Computed values

formula, symmetry, case, theory, remark, result, lab value
LiPdSr2, "P4/mmm, tetragonal", -, r2SCAN, -, crystal density 3.860 g/cm^3; average nearest-neighbor distance 3.344 Å; a-axis lattice constant 3.840 Å; unit-cell edge length c 8.418 Å; average of the 14 shortest interatomic distances from the Li site 3.783 Å, -
PbBi2FeO6, "R3, rhombohedral", -, PBEsol, -, formation energy per atom -1.2 eV atom⁻¹, -
Al4IrCeSi2, "P4/mmm, tetragonal", -, PBEsol, -, spin polarization ratio near the Fermi energy 24.00 %; max. atomic spin moment m_s 0.151 Bohr magnetons, "ordered moment = 1.41 μB (tetragonal KCu4S3 type, for Ce, 3.2 K, neutron powder diffraction)"
AlCsAsH, "P3m1, trigonal", -, LDA, -, m_h* (harmonic average over directions) 1.273 m_0, -
Ga7N2P2As3, "Cm, monoclinic", -, r2SCAN, -, cell volume per atom 18 Å^3/atom, -
Al2In4N3Sb3, "P3m1, trigonal", at a pressure of 1.5 GPa, LDA, -, DOS within ~0.4 eV of E_F 0.355 states/eV per atom, -
Sn8Au2Pd3Co, "Pm, monoclinic", -, HSE06, -, DOS within ~0.4 eV of E_F 0.313 states/eV per atom, -
C5H12Cl2N4OZn, "P-1, triclinic", -, optB88-vdW+U, doubtful, conduction-band effective mass 3.41 m_0, -
Pt4Ag3, R3, -, r2SCAN, -, DOS within ~0.2 eV of E_F 0.677 states/eV per atom, -
NiCo6Ti5, "Immm, orthorhombic", at a pressure of 3 GPa, r2SCAN, -, a-axis lattice constant 3.973 Å; lattice constant b 6.185 Å; unit-cell edge length c 11.84 Å; crystal density 7.435 g/cm^3; average nearest-neighbor distance 2.441 Å; smallest first-neighbour distance of nickel 2.586 Å, -
TiMo2TaS8, P-6m2, -, HSE06, -, calculated VBM–CBM gap 0.0 eV, -
Sn7Ge4Pb, "P3m1, trigonal", -, HSE06, doubtful: it includes the strain energy of another functional's geometry, formation energy per atom 0.1 eV atom⁻¹, -
VTiTaGe3, Imm2, -, r2SCAN, -, DOS within ~0.2 eV of E_F 0.743 states/eV per atom, -
BaMg2LaFe, P4/mmm, -, MACE-MPA-0 (machine-learned potential), -, cell volume per atom 29 Å^3/atom, -
AlAg2MgBa, "F222, orthorhombic", F222 site ordering, r2SCAN, -, crystal density 5.357 g/cm^3; average nearest-neighbor distance 2.859 Å; a-axis lattice constant 6.361 Å; lattice constant b 12.26 Å; unit-cell edge length c 19.29 Å, -
AgLiB2S4, "I-4, tetragonal", -, PET-MAD-S 1.6+D3(BJ) (machine-learned potential), -, cell volume per atom 15 Å^3/atom, -
InRu2Pa, "Fm-3m, cubic", ε_biax = +0.8% in the (001) plane, PET-MAD-S 1.6 (machine-learned potential), -, frequency of the lowest Γ-point optical mode (negative values denote imaginary frequencies) 102.3 cm^-1, -
GaCrVC, "P-3m1, trigonal", -, HSE06, -, calculated VBM–CBM gap 0.0 eV, -
ordered In0.5Ga0.5As0.5Sb0.5, "P4/mmm, tetragonal", -, optB88-vdW, -, cell volume per atom 25 Å^3/atom, -
Hf2Sr3S7, "I4/mmm, tetragonal", constrained to the Ba3Hf2S7 lattice, LAK, -, m_h* (harmonic average over directions) 0.827 m_0, -
urea (CH4N2O), P-421m, at 1 GPa, MACE-MPA-0+D3(BJ) (machine-learned potential), -, cell volume per atom 9 Å^3/atom, "CH4N2O (P-421m) at ambient pressure: volume = 9.07 Å³/atom (12 K, diffraction)"
L10 CuAu, -, uniaxial strain ε = +1.6% along [110], r2SCAN, -, cell volume per atom 15 Å^3/atom, unstrained CuAu (P4/mmm): volume = 14.39 Å³/atom (diffraction)
HfPdFeGa, F-43m, -, r2SCAN, not the ground state, net spin moment 0.3 μB per atom, -
WFe3Ni4, I4/mmm, -, PBEsol, -, a-axis lattice constant 3.493 Å; unit-cell edge length c 14.58 Å; crystal density 10.94 g/cm^3; average nearest-neighbor distance 2.470 Å; smallest first-neighbour distance of tungsten 2.470 Å; distance from tungsten to the furthest atom in its first coordination sphere 2.550 Å, -